When fluorite-type PtGa2 in No. 225 (+1.6% (001) biaxial strain) is calculated with vdW-DF-cx, the computed band gap is 0.00 eV. In experiments on unstrained PtGa2 (CaF2 type, Fm-3m), the band gap is 0 eV (a metal, no gap). We ran DFT-PBE on Sr2TiSnO6 in No. 225 (in the Ba2TiSnO6 lattice) and found that its shear modulus (Hill average) is 78.38 GPa, its Young's modulus (Hill average) is 193.4 GPa, its elastic constant C11 is 222.3 GPa, its elastic constant C12 is 70.30 GPa and its elastic constant C44 is 80.02 GPa. When TiSiC2 in No. 156 (P3m1 ordered phase, 12% dissimilar pairs) is calculated with DFT-PBE, the energy of formation is -0.19 eV/atom. We ran DFT-PBEsol on RbCuH2O2 in No. 5 (remark: without LO-TO splitting) and found that its top optical phonon is 3554 cm-1. When h-MgO (P = 16 GPa) is calculated with GW (G0W0 from PBE), the computed smallest direct gap is 6.435 eV. In experiments on MgO (Fm-3m) at ambient pressure, the band gap is 7.7 eV (approximate). When Ca2AsH in No. 123 is calculated with DFT-PBEsol (remark: without LO-TO splitting), the top optical phonon is 864 cm-1. We ran DFT (LDA) on HfZrC2 in No. 123 (uniaxial [100] strain of -4.5%, laterally clamped) and found that its density of states within about 0.2 eV of the Fermi level is 0.137 states/eV per atom, its energy relative to the unstrained cell is 42.47 meV/atom and its uniaxial stress, positive in tension is -25.45 GPa. We ran SevenNet-l3i5 (machine-learned potential) on Ag2PtZn in No. 123 (remark: doubtful: it relaxed to a cell whose proportions differ from the given one's by over 8%; without LO-TO splitting) and found that its top optical phonon is 181 cm-1. When TiPdAgIn in No. 216 is calculated with PET-MAD-S 1.6 (machine-learned potential), the volume is 17.1 Å³/atom. We ran DFT (LDA) on tolbachite (CuCl2) in C2/m and found that its volume is 19.5 Å³/atom. When it is measured, the volume is 21.92 Å³/atom (diffraction). When CdZn3SO3 in No. 6 (-0.75% (001) biaxial strain) is calculated with DFT-PBEsol (remark: without LO-TO splitting), the top optical phonon is 535 cm-1. When GeSi3O8 in C2 (+0.5% biaxial strain in the (001) plane) is calculated with DFT-PBEsol, the mean electron mass is 0.62 m_e. We ran HSE06@PBE on a sheet of Sn2SeS3 (+3% in-plane biaxial strain) and found that its ionization energy is 7.22 eV. We ran DFT-PBEsol on Rb2NaSbCl6 in No. 225 and found that its volume is 30.0 Å³/atom. We ran SevenNet-0+D3(BJ) (machine-learned potential) on 1T-SnSe2 and found that its lowest optical phonon at the zone centre (negative if imaginary) is 118.6 cm⁻¹. When PtNi2 in No. 139 is calculated with MEAM (force field) (remark: doubtful: it relaxed to a cell whose proportions differ from the given one's by over 8%), the volume is 12.5 Å³/atom. We ran BLYP on Cu2SSe in P3m1 and found that its energy of formation is -0.16 eV/atom. We ran DFT-PBE on CuFeCoAu in No. 25 (+1.6% (001) biaxial strain) and found that its longest distance from Au to its first shell of neighbours is 3.074 Å and its strain normal to the (001) plane is -2.624 %. We ran AM05 on PtHf4C4Sn in No. 156 (in the PtTa4C4Sn lattice) and found that its computed band gap is 0.00 eV. We ran PET-OMat-S (machine-learned potential) on Ru7Pt in No. 229 and found that its lowest optical phonon at the zone centre (negative if imaginary) is -237.2 cm⁻¹. We ran DFT (r2SCAN) on zinc-blende InSb and found that its volume is 35.2 Å³/atom. When InSb (F-43m) is measured, the volume is 33.85 Å³/atom (diffraction). When SnTiS4 in No. 164 is calculated with HSEsol, the computed band gap is 0.96 eV. We ran hybrid DFT (HSE06) on a sheet of GeCrTe3 (+2.4% biaxial strain in its plane) and found that its ionization energy is 5.63 eV. We ran DFT (r2SCAN) on Pb2ZnSe2Te in Immm and found that its density is 7.763 g/cm³, its mean distance to the nearest neighbour is 2.908 Å, its lattice constant a is 4.191 Å, its lattice constant b is 6.071 Å, its lattice constant c is 12.87 Å and its mean distance from the Zn site to its 6 nearest neighbours is 2.844 Å.